Simulation summary

## monoclinic lutetium oxide (C2/m, #12)
PBE results
calculated direct gap Eg,dir: 3.872 eV
measured: Lu2O3 (Ia-3): band gap 5.5 eV (optical edge)

## α-quartz SiO2 (P3221)
PBE results
calculated direct gap Eg,dir: 5.968 eV
measured: SiO2 (P42/mnm): optical gap 8.75 eV (single crystal, 290 K, optical absorption threshold)

## SnC (tin carbide) (P6_3mc, #186)
PBEsol results
calculated direct gap Eg,dir: 0.891 eV

## Pb3F5Br (Cmc21), at 4.5 GPa
PBE0@PBE results
calculated direct gap Eg,dir: 5.537 eV

## K4PtNiH4 (P4/mmm, #123), uniaxially strained by -3% along [110], zero transverse strain
PBEsol results
remark: doubtful: the gap is so narrow that the bands may be crossed or inverted
calculated direct gap Eg,dir: 0.080 eV

## Ga4PSb2As (Pm, #6)
HSE06 results
calculated direct gap Eg,dir: 0.803 eV

## TiSi2O6 (C2), +1.5% biaxial strain in the (001) plane
RPBE results
calculated direct gap Eg,dir: 4.095 eV

## InGa3Al2N6 (R3, #146), under biaxial strain of -1.5% in the (0001) plane
PBEsol results
calculated direct gap Eg,dir: 2.124 eV

## GeSnS2Se2, free-standing 2D crystal
PBE results
calculated direct gap Eg,dir: 0.688 eV

## CO2 (carbon dioxide) (P6_222, #180)
PBE results
calculated direct gap Eg,dir: 6.239 eV

## Cs2PbSnBr6 (Fm-3m, #225), uniaxially strained by +1.6% along [001], zero transverse strain
r²SCAN results
calculated direct gap Eg,dir: 1.312 eV

## GeSiC2 (P63mc)
PBE results
calculated direct gap Eg,dir: 3.590 eV